Computed values

According to r2SCAN meta-GGA, pyrophanite (MnTiO3) in R-3 (-4.5% biaxial strain in the (0001) plane) has a volume of 10.2 Å^3/atom. As measured, unstrained MnTiO3 (R-3) has a volume of 10.89 Å³/atom (diffraction). According to DFT (PBE), CSi7 in R3m has a formation energy from the elements of 0.22 eV atom⁻¹. According to MACE-MPA-0 (machine-learned potential), TiSiC2 in P3m1 has a volume of 11.9 Å^3/atom. At the PET-OMat-S (machine-learned potential) level, chromium disilicide in P6422 shows a bulk modulus of 198 GPa. In experiments on it, the bulk modulus is 172 GPa (single crystal). According to MACE-MPA-0+D3(BJ) (machine-learned potential), ScPb2SbO6 in Imm2 has a formation energy from the elements of -2.10 eV atom⁻¹. According to mBJ, grattarolaite (Fe3PO7) in R3m (+2.4% equibiaxial strain in (0001)) (remark: not the ground state) has a computed band gap of 2.19 eV. At the DFT (PBE) level, GeZr2O6 in C2 (under uniaxial strain of +0.5% in the [001] direction) shows a distance from O to its farthest first-shell neighbor of 1.969 Å. According to HSE06@PBE, W2SSeTe2 in P3m1 (+3% equibiaxial strain in (0001)) has a computed band gap of 0.55 eV. At the HSE03 level, HfSn3O8 in C2/m (with the lattice vectors of HfTi3O8) shows a computed smallest direct gap of 4.656 eV. According to PBE0@PBE, WSSe in P-6m2 (+4.5% equibiaxial strain in (0001)) has a computed band gap of 1.16 eV. When WSSe (P3m1) is measured, the optical gap is 1.9 eV (film, 1 layer, 0 K, photoluminescence). At the DFT (PBE) level, Ni9Sn2Sb in I4/mmm shows a volume of 13.0 Å^3/atom. At the PET-MAD-S 1.6 (machine-learned potential) level, Sc2InAlN4 in R3m (R3m ordering, 30% unlike pairs) shows a volume of 10.8 Å^3/atom. At the WC level, rocksalt lead selenide shows a volume of 28.4 Å^3/atom. As measured, it has a volume of 28.67 Å³/atom (298 K, diffraction). At the r2SCAN meta-GGA level, In2GaAl3As6 in P3m1 shows an arithmetic mean of the Voigt and Reuss shear moduli of 37.70 GPa, a modulus of elasticity (Hill average) of 95.43 GPa, a C11 of 121.8 GPa, a C12 of 45.78 GPa and a C13 of 32.21 GPa. According to PET-MAD-S 1.6 (machine-learned potential), LiCaAlF6 in P-31c has a volume of 11.6 Å^3/atom. As measured, it has a volume of 11.57 Å³/atom (diffraction). At the DFT-LDA level, Cu2GaAlO4 in P-3m1 (+1% equibiaxial strain in (0001)) shows a computed band gap of 1.25 eV. Experiment gives unstrained CuAl0.5Ga0.5O2 (alloy, R-3m) a band gap of 2.84 eV (optical absorption).